First-principles data

We ran r2SCAN+rVV10 on the (110) surface of KRbAu2 (Fm-3m, No. 225) (thickness t = 5.8 Å) and found that its computed smallest direct gap is 1.470 eV.

We ran GGA-PBEsol on a neutral Zn monovacancy (V_Zn) (site 1 of 3) in Cd3Zn3S5Se (P3m1, No. 156) (36-atom supercell, elemental reference states) and found that its E_form is 3.8 eV.

We ran HSE06@PBE on an ultrathin sheet of WSSe (P-3m1, No. 164) (4 layers thick) and found that its VBM depth below vacuum is 4.6 eV.

When a (0001)-cut slab of Ag (elemental silver) (with a thickness of about 7 Å) is calculated with RPBE, the density of states N(E) averaged over approximately EF ± 0.2 eV is 0.300 states/eV per atom.

When Si substituting for Al in GaAlNP (R3m) (1 in 7) is calculated with PET-OMat-S (machine-learned potential), the substitution energy E_sub is 1.9 eV.

We ran MACE-MPA-0 (machine-learned potential) on a neutral Nb vacancy in V2NbN3 (P-6m2) (24-atom cell, from the pure elements) and found that its E_form is 2.2 eV.

When a neutral Se antisite on the Pt site (Se_Pt) (site 2 of 2) in PtPdSe2S2 (P-1, No. 2) (24-atom supercell) is calculated with DFT-LDA, the computed HOMO-LUMO energy gap ΔEHL is 0.193 eV.

We ran GGA-PBEsol on Si5CGe4 (R3m) and found that its density of states N(E) averaged over approximately EF ± 0.2 eV is 0.086 states/eV per atom.

We ran GGA-PBE on the (11-20) surface of AlB2-type VB2 (P6/mmm) (6.0 Å film) and found that its density of states N(E) averaged over approximately EF ± 0.2 eV is 0.349 states/eV per atom.

We ran PBE+D3(BJ) on the (100) surface of CsLiTeO4 (I-4, No. 82) (thickness t = 15.1 Å) and found that its VBM depth below vacuum is 6.7 eV.

We ran GGA-PBE on a neutral Hf antisite on the Ti site (Hf_Ti) in HfTi2N3 (I4/mmm, No. 139) (30-atom supercell) and found that its density of states N(E) averaged over approximately EF ± 0.4 eV is 0.372 states/eV per atom.

When CoCdAs (P4/nmm, No. 129) is calculated with GGA-PBE, the density of states N(E) averaged over approximately EF ± 0.2 eV is 0.530 states/eV per atom, the spin polarization P close to the Fermi level is -10.64 % and the maximum site-projected spin moment is 0.734 Bohr magnetons.

We ran HSE06@PBE on the (010) surface of CsO (cesium peroxide) (Immm, No. 71) (thickness t = 12.7 Å) and found that its VBM depth below vacuum is 3.5 eV.

We ran SevenNet-l3i5 (machine-learned potential) on HfTi3O8 (Cmmm, No. 65) and found that its atomic volume is 11 Å³/atom.

We ran DFT-LDA on an ultrathin sheet of CdI2-type germanium diiodide (2 layers thick) and found that its electron affinity is 3.9 eV.

We ran PBEsol0 on Al4AsP2Sb (Cm) and found that its computed energy band gap is 2.1 eV.

We ran HSE on a neutral W antisite on the Se site (W_Se) in a sheet of WSe2 (tungsten diselenide) (36-atom supercell) (remark: doubtful) and found that its computed widest DOS gap near the Fermi level EF is 0.692 eV and its total magnetic moment per cell is 2 Bohr magnetons.

When TiPdSi2 (Pmc21) is calculated with AM05, the density of states N(E) averaged over approximately EF ± 0.2 eV is 0.428 states/eV per atom.

When HfZrTi2S8 (P2, No. 3) is calculated with GGA-PBE, the harmonic mean of the directional hole effective masses is 0.251 mₑ, the GH is 39.11 GPa, the E_VRH is 95.46 GPa, the highest Gamma-point phonon wavenumber of the calculated cell is 379.6 1/cm and the enthalpy of mixing ΔH_mix from the P21212 end members ZrTiS4 and HfTiS4 is 0.077 meV per atom.

When a neutral Cd monovacancy (V_Cd) (site 5 of 5) in MgCd5S3Se3 (P3m1, No. 156) (36-atom supercell) is calculated with GGA-PBE, the average outward breathing displacement of the defect's nearest neighbours is -0.025 Å and the largest displacement magnitude among host-lattice atoms is 0.264 Å.

When the (11-20) surface of PdPtSbSn (P3m1, No. 156) (thickness t = 4.1 Å) is calculated with GGA-PBEsol, the nearest-neighbor distance averaged over all atoms is 2.624 Å, the z_max − z_min of the slab's atomic positions is 2.957 Å and the shortest interatomic distance d_min is 2.595 Å.

We ran revPBE on the (001) surface of rutile (titania) (thickness t = 7.4 Å) and found that its computed smallest direct gap is 1.686 eV. Experiment gives bulk TiO2 (rutile, P42/mnm) a smallest direct gap of 3.2 eV.

When BaAgAs (P63/mmc, No. 194) is calculated with r²SCAN, the atomic volume is 28 Å³/atom. When it is measured, the volume is 27.32 Å³/atom (diffraction).

When AlGe10Si (P1, No. 1) (closely spaced dopants) is calculated with GGA-PBEsol, the a is 8.028 Å, the cell parameter along the b axis is 8.025 Å, the cell length c is 10.62 Å and the shortest Al–Al distance is 2.534 Å.

When the (110) surface of NaCl-type sodium bromide (thickness t = 4.2 Å) is calculated with GGA-PBEsol, the computed smallest direct gap is 3.933 eV. In experiments on bulk NaBr (Fm-3m), the optical gap is 6.7 eV (lowest absorption peak).

When a neutral Ti monovacancy (V_Ti) in BaPbTi2O6 (Imm2, No. 44) (30-atom supercell, elemental reference states) is calculated with r2SCAN+rVV10, the E_form is 13.7 eV.

We ran GGA-PBEsol on the (100) surface of AgCu2Al3 (C2, No. 5) (thickness t = 4.5 Å) and found that its computed energy band gap is 0.0 eV.

We ran GGA-PBEsol on an O-on-N substitution (O_N) (next to 2 Hf and 4 Ti) in HfTiN2 (P4/mmm, No. 123) (site fraction 1/16) and found that its substitution energy E_sub is -1.7 eV.

When a Si-on-Tl substitution (Si_Tl) in TlBS3 (P21/c, No. 14) (25% Si-doped) is calculated with WC, the total magnetic moment per cell is 1 Bohr magnetons and the maximum site-projected spin moment is 0.204 Bohr magnetons.

We ran HSE on the (11-20) surface of InGa2SbAs2 (P3m1, No. 156) (thickness t = 6.4 Å) and found that its VBM depth below vacuum is 5.2 eV.

When AlIn3Ga4O12 (P-3m1, No. 164) is calculated with GGA-PBE, the E_f is -1.8 eV per atom.

When the (111) surface of fluorite-type nickel disilicide (thickness t = 9.3 Å) is calculated with GGA-PBEsol, the nearest-neighbor distance averaged over all atoms is 2.307 Å, the z_max − z_min of the slab's atomic positions is 7.540 Å and the shortest interatomic distance d_min is 2.295 Å.